DFT results

| Crystal | Space group | System | Functional | Remark | Result | measured |
|---|---|---|---|---|---|---|
| rhombohedral aluminum carbide | R-3m, no. 166 | - | r2SCAN | - | calculated density 2.98 g/cm3; signed distance to the hull of all other phases (positive above) -220 meV/atom; cohesive energy (E<sub>coh</sub>) 5.54 eV per atom | density = 2.95 g/cm³ (D71) |
| Al2O3: α-Al2O3 with 4 N added and 2 O removed, in charge state −2, structure 378a0f | - | - | r2SCAN | - | energy difference ΔE with respect to the starting configuration -0.82 eV | - |
| Rh<sub>6</sub>PbP<sub>4</sub> | P-6m2, no. 187 | - | PBE | - | calculated band gap 0.00 eV | - |
| Ca<sub>3</sub>BN<sub>3</sub> | P6<sub>3</sub>/m, no. 176 | - | r2SCAN | - | volume per atom 14.1 Å^3/atom | Ca3BN3 (P4/mmm): volume = 14.78 Å³/atom (diffraction) |
| 10 µm, 6×10¹⁵ cm⁻³ doped 2H-GaP drift layer | - | - | VASP (PBE) | - | BV 149 V; peak E-field at breakdown 0.535 MV/cm; field at which the electron impact ionization coefficient reaches 10⁴ cm⁻¹ 0.543 MV/cm; electron drift velocity v<sub>n</sub> at electrical breakdown 0.621 10⁷ cm/s | - |
| CsTaSe<sub>3</sub> | P6<sub>3</sub>/mmc, no. 194 | (10-10) surface plane | PBE | - | γ<sub>surf</sub> 0.09 J/m2 | - |
| Cs<sub>2</sub>Pt<sub>4</sub>CdZn | Pmma, no. 51 | - | PBE | - | calculated band gap 0.00 eV | - |
| Li<sub>5</sub>TiN<sub>3</sub> | C2/m, no. 12 | - | r2SCAN | - | ΔH<sub>f</sub> -0.96 eV per atom | - |
| CsBr<sub>2</sub>F | P4mm, no. 99 | - | r2SCAN | - | calculated band gap 2.17 eV | - |
| Fe<sub>8</sub>Hg<sub>2</sub>Al<sub>3</sub>B<sub>8</sub> | Immm, no. 71 | - | r2SCAN | the magnetic order is undecided | maximum local magnetic moment 1.62 Bohr magnetons; spontaneous magnetization 0.64 T; absolute value of the spin polarization at E<sub>F</sub> 53 %; magnetic energy difference ΔE = E<sub>other</sub> − E<sub>FM</sub> (lowest-energy other order) 1.6 meV per magnetic atom | - |
| Cs<sub>2</sub>PdBr<sub>4</sub> (cesium tetrabromopalladate(II)) | P4/mmm, no. 123 | - | DD-r2SCANH with spin-orbit coupling | - | calculated band gap 4.40 eV | - |
| monoclinic Cu<sub>2</sub>SiS<sub>3</sub> | - | - | r2SCAN+rVV10 | - | volume per atom 17.2 Å^3/atom | - |
| BaPd3 | Pm-3m | - | PBE | - | magnetic moment 0.00 μ_B/atom | - |
| SrIr<sub>2</sub>Al<sub>2</sub> | P4/nmm, no. 129 | (001) surface plane | r2SCAN | - | γ<sub>surf</sub> 1.28 J/m2 | - |
| NaNiF5 | C2/c | - | r2SCAN | - | calculated density 3.36 g/cm3; cohesive energy (E<sub>coh</sub>) 3.51 eV per atom | - |
| SrAgBi | P6<sub>3</sub>/mmc, no. 194 | - | r2SCAN+rVV10 | - | ΔH<sub>f</sub> -0.71 eV per atom | - |